Compound & Space group & System & Functional & Remark & Result & expt. \\
\hline
tetragonal La5InSe4 (001) surface & I4/m, No. 87 & - & GGA-PBEsol & - & electron work function 2.90 eV & - \\
Y5SnTe5 & C2/m & interstitial S & r2SCAN+rVV10 & - & effective volume of one added sulfur atom 25.8 Å^3; ΔM_tot of the cell on adding one S atom 0.00 μB & - \\
orthorhombic FeGe & Pnma, No. 62 & - & r²SCAN & - & maximum atomic magnetic moment μ_max 2.28 μB; μ_0M_s 0.85 T; absolute spin polarisation at the Fermi level 14 %; energy of the lowest non-ferromagnetic order relative to the ferromagnetic state 27 meV per magnetic atom & FeGe (P6/mmm): ordered moment = 1.6 μB (single crystal, for Fe, 4.2 K, single-crystal neutron diffraction); FeGe (cubic B20, P213): saturation moment per atom = 0.5 μB \\
orthorhombic CsTmCdTe3 & Cmcm, No. 63 & - & an optimally tuned hybrid & 4f levels left out & calculated VBM–CBM gap 2.76 eV & band gap = 2.01 eV (orthorhombic) \\
cubic PtZnGe & F-43m, No. 216 & - & r²SCAN & - & average volume per atom 17.3 Å³/atom & - \\
orthorhombic CuGeAsSe & Pmn21, No. 31 & - & HSE06 & - & calculated smallest direct band-gap energy Eg,dir 0.35 eV; density 5.48 g/cm3; energy relative to competing phases -23 meV/atom & - \\
tetragonal Cu24NiSn4W3S32 & I-42m, No. 121 & - & r²SCAN & - & maximum atomic magnetic moment μ_max 0.69 μB; μ_0M_s 0.00 T; absolute spin polarisation at the Fermi level 57 %; energy of the lowest non-ferromagnetic order relative to the ferromagnetic state 6 meV per magnetic atom & - \\
CF-type CaAl2O4 (111) surface & - & - & r²SCAN & - & surface energy γ 1.66 J/m^2 & - \\
triclinic PrBi7Ti6O24 & P1, No. 1 & - & the Hubbard-I limit (on PBEsol, with multiplets scaled to measurement) & - & f-ion valence in the Hubbard-I approximation 3; valence-band-to-f charge-transfer energy in the Hubbard-I approximation 5.2 eV & - \\
monoclinic RhIn15Ga16Sb32 & C2, No. 5 & - & r2SCAN+rVV10 & - & density 5.70 g/cm3; energy relative to competing phases 51 meV/atom; cohesive energy of the solid 3.04 eV atom⁻¹ & - \\
wurtzite ZnO & P63mc & - & HSE06 & - & calculated VBM–CBM gap 2.51 eV & band gap = 3.2 eV (wurtzite) \\
GdZnSi & P-6m2 & face: (0 0 1) & r2SCAN+rVV10 & - & γ_(001) for the most stable termination 1.63 J/m^2; electron work function ϕ of the (001) facet in its energetically favoured termination 3.60 eV & - \\
Be2SnSiAs4 & I-4 & - & a search for surface states (r2SCAN) & may differ on a face or cut of like energy & calculated extent of unoccupied surface states into the band gap 0.51 eV; calculated band gap narrowing due to occupied surface states 0.00 eV; calculated portion of the bandgap spanned by surface states 0.51 eV & - \\
monoclinic Pb2Ti3O8 & C2/m, No. 12 & - & r2SCAN+U & - & average volume per atom 14.0 Å³/atom & - \\
tetragonal Ga2SnTe & I-42d, No. 122 & - & HSE06 & - & calculated smallest direct band-gap energy Eg,dir 0.60 eV; calculated Eg (with SOC) 0.40 eV & - \\
orthorhombic SrMgCu10 & Pmmm, No. 47 & - & r²SCAN & - & average volume per atom 14.6 Å³/atom & - \\